Calculated properties

| formula | space group | system | experiment | method | remark | calculated electronic band gap [eV] |
|---|---|---|---|---|---|---|
| TaNb3 | P2/m | on the lattice of TaMo3 | - | PBEsol | - | 0.00 |
| F6 Ni1 Sr1 | R-3m | (11-20) plane strained biaxially by -1.5% | - | PBE0 | - | 4.51 |
| alpha-SnS | Pnma | +3% (001) biaxial strain, out-of-plane dimension fixed | unstrained SnS (Pnma): band gap = 1.06 eV (single crystal, 300 K, indirect, XPS and IPES) | GW (G₀W₀@r²SCAN) | - | 1.91 |
| Cu1 In2 Pd5 | I4/mmm | - | - | vdW-DF-cx | - | 0.00 |
| Ag1 Au1 Ba1 Se2 | Cmme | cell parameters taken from BaAgAuS2 | - | optPBE-vdW | - | 0.54 |
| La1 N1 Ru2 Si2 | I4/mmm | ε_[110] = +3%, uniaxial | - | HSE06 | - | 0.00 |
| Al5 N2 P3 | R3m | - | - | HSE06 | - | 0.75 |
| Ca1 I6 Mg1 V1 | P312 | +2% (0001) biaxial strain, out-of-plane dimension fixed | - | rVV10 | - | 1.43 |
| O5 Y2 Zr1 | Cmc2_1 | cell parameters taken from Bi2ZrO5 | - | LC-ωPBE | - | 9.99 |
| I1 Se2 | C2/m | - | - | r²SCAN+D3(BJ) | - | 0.64 |
| anatase TiO2 | I41/amd | +1% biaxial strain in the (100) plane | unstrained TiO2 (anatase, I41/amd): band gap = 3.15 eV | vdW-DF2 | - | 2.09 |
| Al2 In4 P1 Sb5 | P3m1 | - | - | HSE06 | - | 0.00 |
| cubic BP | - | ε_[110] = -2%, uniaxial | unstrained BP (F-43m): band gap = 2.1 eV | LDA | - | 0.98 |
| H2 N1 Na1 | P-42_1m | -1.5% (001) biaxial strain, out-of-plane dimension fixed | - | rSCAN | - | 3.15 |
| Al4 C1 O4 | Cmc2_1 | ε_[010] = +1%, uniaxial | - | LDA | - | 3.86 |
| SrPdSiGe2 | Fmm2 | - | - | HSE06 | - | 0.00 |
| Al1 Ga1 N1 Sb1 | P3m1 | - | - | HSE06 | - | 0.00 |
| Ca1 Sn2 Te3 | P-3m1 | - | - | DSH | - | 0.87 |
| Hf1 Se4 Ti1 | P2/m | (100) plane strained biaxially by +1% | - | HSEsol | - | 0.54 |
| F1 La1 Se1 | R-3m | - | F1 La1 Se1 (P4/nmm): band gap = 2.3 eV (powder, diffuse reflectance) | GW (G₀W₀@r²SCAN) | - | 3.37 |
| Al3 In1 P4 | Pmm2 | cell parameters taken from InAl3As4 | - | HSE06 | - | 2.37 |
| Br1 Cl1 Cs2 F2 | I4mm | - | - | DD-PBE0 | - | 6.59 |
| InGa4AlNP5 | Cm | - | - | r²SCAN | - | 0.49 |
| spinel MgTi2O4 | - | +3% (110) biaxial strain, out-of-plane dimension fixed | - | LDA | - | 0.00 |
| SnZnSe2 | R3m | at 2 GPa | - | r²SCAN0 | - | 1.47 |
| Br1 C1 N1 | Pmmn | - | - | r²SCAN+rVV10 | doubtful: it relaxed to a cell whose proportions differ from the given one's by over 8% | 5.26 |
| NaCl-type InSe | - | +2.25% (001) biaxial strain, out-of-plane dimension fixed | unstrained InSe (phase not stated): band gap = 1.26 eV (direct) | HSE06 | - | 0.00 |
| Au2 In2 Se1 Te3 | P1 | - | - | HSE06 | - | 1.34 |
| Ag2SiS3 | Cc | - | - | MS0 | - | 1.84 |
| HgZn3Se2Te2 | R3m | - | - | CAM-B3LYP+SOC | - | 2.42 |
| Al3 Ga2 In1 P6 | Pmm2 | cell parameters taken from InGa2Al3As6 | - | DD-PBE0 | - | 1.81 |
| Br1 Cl1 H2 K4 | P2/m | (001) plane strained biaxially by +3% | - | r²SCAN | - | 4.08 |